| Compound | Symmetry | System | Theory | Remark | Calculated direct gap E_g,dir [eV] | observed |
|---|---|---|---|---|---|---|
| Ga4TeSe3 | P3m1, No. 156 | +2.25% [11-20] uniaxial strain, lateral dimensions fixed | rVV10 | doubtful: the gap is so narrow that the bands may be crossed or inverted | 0.113 | - |
| wurtzite CdTe | P63mc | +1% uniaxial strain along [1-100] | DFT-PBEsol | - | 0.685 | CdTe (P63mc): band gap 1.47 eV (film, UV-Vis absorption) |
| Cu2S (cuprous sulfide) | P43212, No. 96 | +1% [110] uniaxial strain, lateral dimensions fixed | PBE0 | - | 2.532 | Cu2S (monoclinic low chalcocite, P21/c): smallest direct gap 1.47 eV (nanostructure, film, UV-visible reflectance) |
| Sb2Se2Te | R-3m, No. 166 | +3% (0001) biaxial strain | PBE+D3 | doubtful: the gap is so narrow that the bands may be crossed or inverted | 0.100 | - |
| Li8SiO6 (octalithium silicate) | P63cm, No. 185 | - | hybrid DFT (HSE06) | - | 6.728 | - |
| Cs2LiLuCl6 | R-3m, No. 166 | - | WC | - | 5.127 | - |
| Li3SnC2 | Imm2, No. 44 | - | DFT-PBEsol | - | 0.822 | - |
| Mg2STe | P3m1, No. 156 | +2% biaxial strain parallel to (0001), zero out-of-plane strain | HSEsol | - | 2.383 | - |